DFT results

compound, space group, system, theory, volume [Å³ per atom], experimental value
C40 TaSi2, P6422, -, PET-OMAD-S (machine-learned potential), 14.3, volume 14.47 Å³/atom (diffraction)
ZnAgN, P6₃/mmc, -, DFT-PBEsol, 13.2, -
Sn7Si, P3m1, -1.5% biaxial strain in the (0001) plane, DFT-r2SCAN, 32.5, -
GeSi₄, R3̄m, -0.5% biaxial strain in the (0001) plane, PET-OMat-S (machine-learned potential), 20.8, -
GaIn₃Te₂Se₂, Cm, -1.5% uniaxial strain along [100], PBE+D3(BJ), 30.7, -
RhCuAl4, P4/mmm, at 12 GPa, DFT-PBEsol, 14.9, -
In₇P₅As₂, R3m, -, DFT-PBEsol, 26.2, -
wurtzite GaN, P6₃mc, +1.5% biaxial strain in the (11-20) plane, DFT-PBEsol, 11.6, unstrained GaN (P63mc): volume 11.52 Å³/atom (diffraction)
delafossite InCuO₂, R3̄m, -, vdW-DF-cx, 13.8, volume 13.60 Å³/atom (diffraction)
Mo₂WTa₂, I4mm, -0.75% biaxial strain in the (001) plane, EAM (force field), 16.4, -
NbNa₃Se₄, I4̄3m, -, DFT-r2SCAN, 25.9, -
WSiC2, P63mc, -, DFT-PBE, 11.8, -
MoSTe, F4̄3m, -, DFT-PBE, 22.9, -
NbP, I41md, -3% biaxial strain in the (001) plane, DFT-PBE, 15.5, -
MnCo, R3̄m, -, MACE-MPA-0 (machine-learned potential), 10.7, -
rhombohedral LaAlO3, R-3c, +1% biaxial strain in the (11-20) plane, DFT (LDA), 10.7, unstrained LaAlO3 (R-3c): volume 11.05 Å³/atom (diffraction)
CdAg, Pm3̄m, -, DFT-PBEsol, 18.2, volume 18.46 Å³/atom (diffraction)
CdMn3Te4, R3m, +1.6% biaxial strain in the (0001) plane, DFT-PBE, 33.9, -
tetragonal TaAgO₃, -, -, CHGNet 0.3.0 (machine-learned potential), 12.5, TaAgO3 (R3c): volume 12.10 Å³/atom (diffraction)
Mn₅O₈, C2/m, -, DFT-PBEsol, 10.0, volume 10.42 Å³/atom (diffraction)
B₄N₃As, Pmm2, -, PBE+D3(BJ), 10.9, -
Y₂Sc₃N₅, Immm, -, MACE-MPA-0 (machine-learned potential), 12.9, -
zinc-blende ZnS, F4̄3m, +1.5% biaxial strain in the (110) plane, DFT-PBEsol, 19.6, unstrained ZnS (F-43m): volume 20.51 Å³/atom (diffraction)
Ti2W2AlC3, P3m1, +1% uniaxial strain along [0001], DFT-PBE, 12.1, -
Ga5Al3N8, Cm, +1.2% biaxial strain in the (001) plane, DFT-PBE, 11.5, -
Ta₂SbVO₁₀, Pm, -, MACE-MPA-0 (machine-learned potential), 12.3, -
Ga₂TeSe, P6₃mc, -1.5% biaxial strain in the (0001) plane, DFT (LDA), 25.7, -
CdInGaTe4, P222, -, DFT (LDA), 31.7, -
Zr₃Se₂S₄, P1̄, -0.5% biaxial strain in the (001) plane, r2SCAN+D3(BJ), 23.6, -
C36 Co₂Nb, P6₃/mmc, +1.6% uniaxial strain along [1-100], DFT-r2SCAN, 12.5, unstrained Co2Nb (Fd-3m): volume 12.95 Å³/atom (diffraction)
Si7Ge3Sn4, Imm2, +1% uniaxial strain along [010], GFN1-xTB (tight binding), 25.3, -
hexagonal Laves phase Fe₂Nb, -, -, MACE-MPA-0 (machine-learned potential), 13.3, -